Simulation summary

* Ta2NbSi6 [C222], biaxially strained by +3% in the (001) plane: PBEsol density of states within about 0.2 eV of the Fermi level 0.351 states/eV per atom, energy relative to the unstrained cell 31.83 meV/atom, mean in-plane stress, positive in tension 11.26 GPa
* Cd4ZnSeS4 [Cm], +2.4% [010] uniaxial strain: SevenNet-l3i5 (machine-learned potential) energy relative to the unstrained cell 2.067 meV/atom, uniaxial stress, positive in tension 1.087 GPa
* CdZnTe2 [P3m1]: PBEsol computed band gap 0.7 eV
* W3MoS8 [P-6m2], biaxially strained by +4.5% in the (0001) plane: r2SCAN+rVV10 computed band gap 0.2 eV [experiment: Mo0.25W0.75S2 (alloy, P63/mmc): band gap = 2.27 eV (1 layer, 300 K, scanning tunnelling spectroscopy)]
* cubic BTO, uniaxial strain ∥ [111]: +2%, transverse dimensions constant: r2SCANh computed smallest direct gap 2.863 eV [experiment: unstrained BaTiO3 (Pm-3m): band gap = 3.41 eV (thermal gap from high-temperature equilibrium conductivity (above 600 C), conductivity minimum vs PO2)]
* lithium barium hydride [Pm-3m]: PET-MAD-S 1.6 (machine-learned potential) bulk modulus 35 GPa
* orthorhombic zinc silicon nitride, biaxially strained by -1% in the (010) plane: PET-MAD-S 1.6 (machine-learned potential) volume 10 Å³/atom
* fluorite-type silicon dioxide [Fm-3m]: PW91 volume 8 Å³/atom [experiment: SiO2 (P3121): volume = 12.56 Å³/atom (diffraction)]